Al2PAs [#160] (ε_[0001] = +1%, uniaxial) was studied in GW (G₀W₀@PBE), where its computed direct gap E_g,dir equals 2.952 eV.

ScAlO3 [Cm] was studied in DFT-PBEsol, where its mean atomic volume equals 11.1 Å3/atom. Experimentally, ScAlO3 (Pnma) has a volume of 9.30 Å³/atom (293 K, diffraction).

An ultrathin sheet of titanium diselenide (TiSe2) (lattice fixed to that of TaSe2) was studied in DFT (r2SCAN), where its mean density of states in a window of roughly ±0.2 eV centred on E_F equals 0.210 states/eV per atom.

CuInCl4 [#65] (pressure: 6 GPa) was studied in MACE-MPA-0 (machine-learned potential), where its mean atomic volume equals 21.2 Å3/atom.